Calculated properties

orthorhombic tantalum(V) nitride (Cmcm), (0 0 1) facet, 10.2 Å slab by HSE06@PBE => calculated lowest direct bandgap 2.576 eV
tetragonal silicon diselenide (I-42d), (1 1 0) facet, 8.0 Å slab by PBE0@PBE => calculated lowest direct bandgap 3.570 eV
InAlS3 (R3c), (11-20) surface, 12.7 Å film by HSE06+D3(BJ) => calculated lowest direct bandgap 2.451 eV
chalcopyrite cadmium germanium arsenide, (1 1 0) facet, 6.3 Å slab by HSE06+D3(BJ) => calculated lowest direct bandgap 0.973 eV; vs measured: bulk CdGeAs2 (I-42d): band gap 0.57 eV
MoSeTe (P-3m1), sheet, 4 layers by LDA => calculated lowest direct bandgap 1.332 eV
hexagonal ScZn2Te3H (P-6m2), (11-20) facet, 9.7 Å slab by PBEsol => calculated lowest direct bandgap 0.505 eV
orthorhombic ordered W0.5Mo0.5Se2 (Pmmn), two-dimensional crystal, 2 layers thick by HSE06 => calculated lowest direct bandgap 1.842 eV; vs measured: bulk W0.5Mo0.5Se2 (alloy, P63/mmc): smallest direct gap 1.6 eV (80 K, reflectance)
hafnium oxide, (001)-oriented film, approx. thickness 8 Å, Zr instead of the outermost Hf by GLLB-SC => calculated lowest direct bandgap 6.006 eV